Computed values

RPBE//rev-vdW-DF2 gives the elementary step CH3C* + * → CH3* + C* on Mo(110) a reaction barrier measured from the adsorbed reactant of 1.69 eV. r²SCAN gives an O atom (neighbours Zn at 1.90 Å (which has 4 O), Zn at 1.92 Å (4 O), Zn at 2.01 Å (4 O), Zn at 2.08 Å (3 O); 3.35 Å from the defect) at an O vacancy (charge +1; the missing O was bonded to 1 Ga and 2 Zn; nearest metals Zn at 1.7 Å, Ga at 1.9 Å, Zn at 2.5 Å, Zn at 3.4 Å and Zn at 3.4 Å) in amorphous GaZnO_x (Ga/Zn = 1/2) (remark: not checked against measurements; a learned potential made the glass; this form is never the stable one in HSE06) a ¹⁷O Fermi contact term of -26.6 MHz, a ¹⁷O hyperfine coupling A_xx (smallest-magnitude principal value) of -17.6 MHz, an oxygen-17 principal hyperfine parameter A of intermediate magnitude of -17.7 MHz and a principal ¹⁷O hyperfine coupling constant of largest magnitude of -44.6 MHz. r²SCAN + dilute-defect thermodynamics with r²SCAN vibrations predicts that Si_{Zr} in orthorhombic zirconium monosilicide (ZrSi) [Cmcm] (remark: not checked against measurements) has a log10 c_eq (per lattice site) at 400 °C, stoichiometric composition of -22.6, a log₁₀ of the thermal-equilibrium defect concentration per lattice site at 400 °C for an 0.2 at.% Si excess of -2.7 and a log₁₀ of the thermal-equilibrium defect concentration per lattice site at 400 °C for an 0.2 at.% Zr excess of -50.8. B2GP-PLYP-D3(BJ)//ωB97X-D3(BJ) predicts that dissociative electron ionisation of an isolated GaF2Br molecule into GaF2⁺, atomic bromine and 2 outgoing electrons (remark: not checked against measurements) has a thermodynamic energy threshold E_thr at 0 K of 12.79 eV. r²SCAN (VASP) predicts that interstitial Na at the coherent twin boundary on (111) in GaAs [F-43m] (a rotation twin, charge +1, relative to its lowest site in the bulk on the polar fault's lower-energy side) (remark: not checked against measurements; uncertain by about 0.005 eV from the potential step across the fault) has a site energy E_site for a position adjacent to 4 Ga and 6 As, offset 7.0 Å from the middle of the fault toward the anion-polar face of 0.002 eV. ωB97M-V//ωB97X-D3(BJ) predicts that gaseous MoCl2(NEt2) (name: dichloro(diethylamido)molybdenum) (remark: not checked against measurements) has a first adiabatic ionization energy (cation relaxes to a rearranged structure) of 7.64 eV. RPBE//rev-vdW-DF2 gives the reaction Al(C2H5)(Cp)* → Al(C2H5)* + (Cp)* on Al-terminated Al3Ta(110) (remark: this method puts whole depositions too far uphill) a ΔE of reaction with adsorbates at infinite separation of -0.12 eV. r²SCAN+rVV10 predicts that Zn-Si codoped zincblende AlN with 16.7% and 16.7% of the cations replaced, respectively (zero stress, one Al32Zn8Si8N48 special quasirandom structure (SQS)) (remark: not checked against measurements) has an E − E_wz of -0.7 meV per formula unit. RPBE predicts that hexagonal LiIr [P-6m2] has a unit cell dimension a of 2.6804 Å and a lattice parameter c of 4.4412 Å. When LiIr (P-6m2) is measured, a = 2.65, c = 4.399 Å (hexagonal, isostructural to LiRh (P-6m2), powder XRD). ωB97M-V/C-PCM//B3LYP-D4 predicts that the neutral hydrolysis of the Si-N bond in the silicon oxynitride cluster model Si(OSiH3)2(NH2)-NHSiH3 in water (+3 explicit H2O, pure H2O, associative) (remark: this method missed its lab check; in ωB97M-V/SMD it lies below a neighboring minimum, so is no barrier from that side) has a ΔG(TS3, Si–N cleavage) vs. separated reactants at 25 °C of 31.1 kJ mol⁻¹. ωB97M-V//PBE0-D3(BJ) gives the gas-phase reaction Al(dmap)3 + H2O → Al(OH)(dmap)2 + Hdmap (dmap: 1-dimethylamino-2-propoxo) (remark: not checked against measurements) a ΔrH(298 K) of -1.3 kJ mol⁻¹, a Δ_rG (298 K, 1 bar) of -17 kJ mol⁻¹, a Δ_rG (500 K, 1 bar) of -29 kJ mol⁻¹ and a Δ_rG (700 K, 1 bar) of -42 kJ mol⁻¹. PBE0-D3(BJ)/SMD//B3LYP-D4 predicts that the aqueous cleavage of the Ge-Ge bond of GeH3-GeH3 (a cluster model of germanium) by water (neat H₂O, direct path not via an adduct, 3 added explicit H₂O) (remark: this method missed its lab check; the change with temperature is unreliable; rough, as its top isn't a saddle; ωB97M-V's barriers for Ge and SiGe are far above those from measured etch rates) has a per-bond log10 TST rate (rate in s⁻¹) in water alone at T = 80 °C of -13.1 and a per-bond log10 TST rate (rate in s⁻¹) in water alone at T = 160 °C of -9.5. B2GP-PLYP-D3(BJ)//ωB97X-D3(BJ) gives the gas-phase dissociative ionization e⁻ + RuCp(dmpd) → Ru(dmpd)⁺ + Cp + 2 e⁻ (dmpd: 2,4-dimethylpentadienyl) (remark: not checked against measurements) a thermodynamic energy threshold E_thr at 0 K of 11.19 eV. LAK on r²SCAN geometries predicts that a Zn atom (bonded to 3 O; to 4 O without the defect; 2.60 Å from the defect) at interstitial H (charge -1; as a hydroxyl; nearest metals Ga at 2.3 Å, Zn at 2.6 Å, Ga at 2.7 Å, Ga at 3.0 Å and In at 3.6 Å) in amorphous InGaZnO4 with a low mass density of 5.24 g cm⁻³ (remark: such values missed their lab check; a learned potential made the glass; metals trap two of the electrons, and in HSE06 such forms are almost never as stable as charge +1) has a ⁶⁷Zn quadrupole coupling C_Q (eQV_zz/h) of 25.5 MHz. r²SCAN+rVV10 gives the reaction Ru(tmm)(CO)3 → Ru(tmm)(CO)2* + CO* (Ru(tmm)(CO)3 = tricarbonyl(trimethylenemethane)ruthenium) at a full inhibitor layer of 3-hexyne (bound by hexyne → C6H9* + H*; 2.6 per nm²), less one molecule per cell, on bare TiSi2(001) in the C54 phase (supercell area of 1.57 nm²) (remark: the slab has a lower form) a Bader charge of the reacting Ru atom at the transition state of 0.60 e and a Bader charge of the reacting C atom at the transition state of -1.20 e. r²SCAN+rVV10//rev-vdW-DF2 gives the reaction HI* → H* + I* on Al/Ni-terminated NiAl(110) precovered with 10.7 O per nm² (A = 0.94 nm²) (remark: the same calculation in rev-vdW-DF2 missed its lab check on clean surfaces' barriers; the surface itself rearranges; an adsorbed state may be short-lived; the saddle is mainly another motion than the bond's breaking) a reaction barrier measured from the adsorbed reactant of 0.23 eV. r²SCAN+rVV10 gives orthorhombic Pca2_1 ZrO2 with Ga and Sc on 6.25% and 6.25% of the cation sites and compensating V_O on 3.12% of the O sites (zero stress, one Zr28Ga2Sc2O62 special quasirandom structure (SQS)) (remark: not checked against measurements; the polar phase is strongly distorted) a mean optical dielectric constant of 4.91. r²SCAN+rVV10//rev-vdW-DF2 predicts that the reaction HCl* → Cl* + H* on Ni/Si-terminated NiSi(010) (axes b < a < c) (remark: not checked against measurements) has a ΔE of reaction with adsorbates at infinite separation of -1.82 eV. rev-vdW-DF2 predicts that solid-phase SbI3 (molecular crystal in the R-3 structure, primitive cell of 2 formula units) (remark: the crystal's bond lengths may be wrong, to judge by measurements) has a volumetric mass density of 4.998 g/cm^3, a lattice constant a of 7.465 Å, a lattice constant c of 20.754 Å and a wavenumber of the lowest-lying optical phonon at the Brillouin zone center of 33 1/cm. rev-vdW-DF2//r²SCAN+rVV10 predicts that MoO2Cl2 adsorbed on a full inhibitor layer of pyridine (bound by pyridine → C5H4N* + ½ H2; 4.5 per nm²) on bare TiN(100) (1.78 nm² cell) (remark: not checked against measurements; the adsorbed precursor is ionized, so this holds only at about one per cell) has an adsorption energy of the intact molecule, negative when bound of -0.92 eV. r²SCAN gives Zn-doped wurtzite AlN with 12.5% cation substitution and compensating N vacancies on 4.17% of N sites (stress-free, Al42Zn6N46 SQS supercell, one configuration, monodomain) (remark: not checked against measurements) a stiffness tensor element c11 of 345 GPa, a stiffness tensor element c12 of 125 GPa, a stiffness tensor element c13 of 99 GPa, a stiffness tensor element c33 of 333 GPa and a stiffness tensor element c44 of 102 GPa. ωB97M-V/SMD//B3LYP-D4 predicts that the aqueous reaction HF + SiH(GeH3)3 → SiF(GeH3)3 + H2 (undissociated molecules at 1 mol/L in pure water, no explicit solvent) (remark: checked against only a few measurements; the continuum hydrates HF too weakly) has a ΔG_rxn at 25 °C of -71.2 kJ mol⁻¹ and an electronic energy change of the reaction of -66.2 kJ mol⁻¹. r²SCAN+rVV10 gives a shorted capacitor of polar (Pca21) ZrO2 (111) between Mo-ended MoN(0001) electrodes (6 cation planes thick, NiAs-type MoN strained to fit the film, abrupt single-domain model, polarization counted from cubic fluorite, planes counted from the interface that the polarization points away from) (remark: not checked against measurements; the film became distorted at an interface) a layer-averaged cation Bader charge (cation layer 1) of 2.51 e, a layer-averaged cation Bader charge (cation layer 2) of 2.68 e, a layer-averaged cation Bader charge (cation layer 3) of 2.68 e, a layer-averaged cation Bader charge (cation layer 4) of 2.68 e, a layer-averaged cation Bader charge (cation layer 5) of 2.68 e and a layer-averaged cation Bader charge (cation layer 6) of 2.39 e. r²SCAN gives an In atom (bonded to 5 O; 2.70 Å from the defect) at interstitial H (charge -1; as H on metal; nearest metals In at 2.0 Å, In at 2.0 Å, In at 2.7 Å, In at 3.1 Å and In at 3.2 Å) in amorphous InZnO_x (In/Zn = 5/1) (remark: such values missed their lab check, which had only other elements; a learned potential made the glass; usually not the lowest form at this charge; includes a lasting rearrangement of the glass; the sign means little, as η is near 1) an indium-115 quadrupolar coupling C_Q of 255 MHz and a quadrupolar asymmetry parameter η_Q of 0.97.